compound, space group, case, expt., theory, remark, result
RuCu₂Al₇, P4/mnc, -, -, r²SCAN, -, V/N 15 A^3/atom
(010) Y₃ThAs₄ surface, Cmmm, -, -, r²SCAN, -, surface energy per unit area 0.8 J/m^2
CaIn₂N₂, R-3m, -, -, r²SCAN, -, shear modulus G 67 GPa; modulus of elasticity 167 GPa
(210) Mo₃Os₂C surface, P4₁32, -, -, r²SCAN, -, workfunction 4.4 eV
ZrCu4Si2, P42/mnm, -, -, anisotropic Eliashberg theory in r²SCAN, -, "anisotropic Eliashberg Tc with the r2SCAN functional (incl. SOC correction, if any) 0.0 K"
Y₂MgTe₄, Fd-3m, -, -, r²SCAN+rVV10, -, shear modulus G 15 GPa; modulus of elasticity 39 GPa
HoWB₄, Pbam, -, -, r²SCAN, -, V/N 10 A^3/atom
Ag₂InAlSe₄, I-4, -, -, r²SCAN, -, r2SCAN electronic dielectric constant 6.98
Pt7In, Fm-3m, -, -, linear response in r²SCAN, -, EPC constant λ 0.46
cubic perovskite SrCrO₃, Pm-3m, "double counting: following, bands: pbesol, kelvin: 600", -, PBEsol+DMFT at 600 K, -, resistivity change with the assumed scattering rate scaled by 0.1 24 %; thermoelectric power factor S²σ of the paramagnetic phase at 600 K from DMFT 4.7 μW/(cm K²); paramagnetic-state electron thermal conductivity at 600 K from dynamical mean-field theory 4.0 W/mK
ordered CaSe₀.₂₅S₀.₇₅, Pm-3m, -, -, HSE06, -, V/N 24 A^3/atom
Au5Cd8, I-43m, -, -, "r²SCAN, harmonic", -, "highest Γ-point phonon frequency without LO-TO splitting (r2SCAN) 158 cm-1; max. imag. phonon freq. (r2SCAN, listed as negative, 0 if none) -23 cm-1; lowest Γ-point optical phonon frequency (r2SCAN, negative if imaginary) -23 cm-1; r²SCAN maximum phonon frequency ω_max 165 cm-1; lowest wavenumber of the cell-doubling phonons calculated with r2SCAN (negative if imaginary) -11 cm-1"
half-Heusler MgPtSb, F-43m, (111) surface, -, r²SCAN, -, surface energy per unit area 0.9 J/m^2
CaMg₂F₆, P4₂/mnm, -, -, r²SCAN, -, ΔEf -3.9 eV/atom
Fe₃Zn₅, P4/mmm, -, -, GGA-PBEsol, -, "e-ph-limited resistivity at room temperature, minimised over current direction 13.52 micro-ohm cm; average transport spin polarization P (phonon scattering only) 80 %; magnitude of the mean spin polarization P of the phonon-limited conductivity 80 %; maximum current spin polarization in any direction (electron–phonon scattering only) 94 %"
CaZn₇O₈, P3m1, -, -, Boltzmann equation in r²SCAN, -, ratio of largest to smallest principal lattice thermal conductivity at room temperature from the phonon Boltzmann equation at the r²SCAN level 1.08; minimum principal component of κph(300 K) from the BTE at the r²SCAN level 12.64 W/mK; mean relative phonon linewidth at room temperature (r2SCAN) 1.4 %; orientation-averaged phonon thermal conductivity at room temperature from r²SCAN Boltzmann transport calculations 12.98 W/mK
NaNdFeWO₆, P2₁, -, -, r²SCAN+U, 4f moments left out, maximum atomic magnetic moment μ_max 3.42 μB; magnetization 0.00 T; energy advantage of parallel spin alignment over the best alternative arrangement -5 meV per magnetic atom
defect chalcopyrite ZnGa₂Te₄, I-4, -, -, an optimally tuned hybrid (PBE-based), -, tuned short-range exact-exchange mixing parameter 30.3 %; ⟨r²⟩ − ⟨r⟩² of the Wannier function used for tuning 3.20 Å²
Bi₃MgO₆, R-3, -, -, r²SCAN+rVV10, -, maximum atomic magnetic moment μ_max 0.14 μB; magnetization 0.08 T; magnitude of the spin polarisation P at the Fermi energy 91 %; energy advantage of parallel spin alignment over the best alternative arrangement 6 meV per magnetic atom
YRhSn, P-62m, -, -, r²SCAN, -, magnetization M 0.0 Bohr magnetons per atom
(101) Th₂Cu₇Al₃ surface, P2/m, -, -, r²SCAN, -, surface energy per unit area 1.6 J/m^2
NbCuSi, P4/nmm, -, -, r²SCAN, -, mass per unit volume 7.33 g/cm3; ΔE vs. competing phases -31 meV atom⁻¹; energy of cohesion 5.52 eV/atom; Fermi-level density of states 0.15 per eV per atom
In₆Se₇, P2₁/m, -, "smallest direct gap = 0.77 eV (300 K, microthermoreflectance)", HSE06, -, computed lowest direct bandgap 0.31 eV
double perovskite Ca₂InTaO₆, -, -, -, GGA-PBEsol, -, electronic dielectric constant 4.57; frequency of the lowest Γ-point optical mode 81 cm-1; maximum zone-center phonon frequency with LO-TO splitting 776 cm-1; static birefringence Δn(0) 1.15; lowest polar phonon frequency 91 cm-1
BaSb₂O(BO₃)₂, P6₃/m, -, -, r²SCAN+rVV10, -, magnetization M 0.0 Bohr magnetons per atom
(100) Gd₃SbO₃ surface, C2/m, -, -, r²SCAN, -, surface energy per unit area 0.8 J/m^2
Zn2Te3O8, C2/c, -, "band gap = 3.75 eV (single crystal, optical absorption)", HSE06, -, computed lowest direct bandgap 4.83 eV; computed band gap with SOC 4.80 eV; mass per unit volume 5.41 g/cm3; ΔE vs. competing phases -11 meV atom⁻¹
YSc₃S₆, P2₁/m, -, -, "a photodiode's simulation (drift-diffusion, with HSE06's gap and AMSET on r²SCAN's bands)", -, photodiode cut-off frequency 15.28 GHz; bandwidth-efficiency product 15.16 GHz; photocurrent density at saturation 3016.4 A/cm²
Sr₃AlO₄F, I4/mcm, -, -, perturbation theory (r²SCAN), -, AMSET input high-frequency relative permittivity 3.2
Sr₁₂Fe₈O₂₇, P-1, -, -, r²SCAN+U, -, mean free path at which the normalized cumulative κph reaches 0.5 at room temperature in r²SCAN+U BTE calculations 29.8 nm; r2SCAN+U BTE 4ph share of heat-carrying phonon scattering at room temperature 5.1 %
(100) C₄N₆ surface, Cmce, -, -, r²SCAN, -, ionization potential (IP) 7.3 eV
orthorhombic SrCuO₂, -, -, -, r²SCAN+U, -, magnetization M 0.0 Bohr magnetons per atom